Simulation summary

crystal	space group	case	method	remark	result	measured
Nb2Ti3W3N8	P3m1	+3% biaxial strain in the (0001) plane, other dimensions held	DFT-LDA	-	computed band gap 0.00 eV	-
TiTaTe4	#164	-4.5% axial strain along [11-20] at fixed cross-section	PBE+D3(BJ)	-	mean density of states in a window of roughly ±0.2 eV centred on E_F 0.615 states/eV per atom; E_strain 19.54 meV/atom; axial stress under uniaxial loading (tensile positive) -5.399 GPa	-
ZrSiC2	#186	-	PBE0	-	computed smallest valence-to-conduction band gap at the same k-point 2.287 eV	-
Sr5Hg4Al	#123	-	SevenNet-l3i5 (machine-learned potential)	-	bulk modulus B_0 29 GPa	-
Sb2AlP2As	P3m1	on the lattice of In2AlP2As	LAK	-	mean density of states in a window of roughly ±0.2 eV centred on E_F 0.297 states/eV per atom	-
CO2	Fm-3m	-	DFT (PBE)	doubtful: it includes the strain energy of another functional's geometry	formation energy 2.08 eV per atom	-
KFeO2	Fd-3m	-	PET-OMat-S (machine-learned potential)	not the ground state	atomic volume 20.1 Å³/atom	KFeO2 (Pbca): volume = 15.55 Å³/atom (diffraction)
ZrIr4Zn	#216	at a pressure of 3 GPa	MACE-MPA-0 (machine-learned potential)	-	atomic volume 16.2 Å³/atom	-